Computed values

hybrid DFT (HSE06) gives δ-YH2 in Fm-3m, no. 225 a cell volume per atom of 11.7 Å³ per atom. In experiments on it, the volume is 11.71 Å³/atom (diffraction). M06-SX predicts that HfGa2-type TiAl2 has a density of states within about 0.4 eV of the Fermi energy of 0.274 states/eV per atom. hybrid DFT (HSE06) predicts that the (11-20) Ni2CuAl2 surface in P3m1, no. 156 (7.9 Å thin film) (remark: doubtful: it includes the strain energy of another functional's geometry) has a surface energy σ of 1.58 J m-2. PBEsol+SOC predicts that GdCu in Pm-3m has a density of states within about 0.2 eV of the Fermi energy of 0.893 states/eV per atom, a maximum site-projected spin moment of 6.779 μB and a largest absolute orbital contribution to an atom's magnetic moment of 0.072 μB.